First-principles data

compound  space group  system  method  remark  V/N [A^3/atom]  observed
WTaC₂  P4/mmm, no. 123  -  PBE  -  10.9  -
HfMoN2  P-6  -  PBE  -  11.7  -
SnSi₃O₈  R3m, no. 160  -  PBEsol+U  -  19.9  -
Sr₃Al₃Si₂TaO₁₄  P321, no. 150  -  PBEsol  -  12.7  -
Ga3AlO6  Cm  +1.5% uniaxial strain along [001]  SevenNet-0 (machine-learned potential)  -  10.6  -
MgCdZn2O4  Pm  -  PBEsol  -  13.5  -
MnZn  Pm-3m, no. 221  -  LDA  -  12.0  volume 14.47 Å³/atom (diffraction)
Fe₃Co₄Ni₂Si₃  P-3m1, no. 164  +1% biaxial strain parallel to (0001)  MACE-MPA-0 (machine-learned potential)  -  11.3  -
Ti₂GaAl  Cmmm, no. 65  -  PBEsol  -  15.4  -
PdFe₅  P-6m2, no. 187  -  PBE  doubtful  11.6  -
DyEu₄Cd₂₄  I-43m, no. 217  -  PBE+U  -  25.1  -
Ni₄SiGe₃  Pm, no. 6  +3% biaxial strain parallel to (001)  MACE-MPA-0 (machine-learned potential)  -  13.6  -
zinc-blende FeN  F-43m  -  PBE  -  9.6  volume 9.99 Å³/atom (diffraction)
CdAl₂S₄  I-4, no. 82  at 4 GPa  PBEsol  -  20.4  CdAl2S4 (I-4) at ambient pressure: volume 22.82 Å³/atom (diffraction)
CoGa3  P42/mnm  -  PBE  -  16.0  volume 15.64 Å³/atom (diffraction)
Gd₂PtAl₁₂  P4/nbm, no. 125  -  PBE+U  -  19.5  -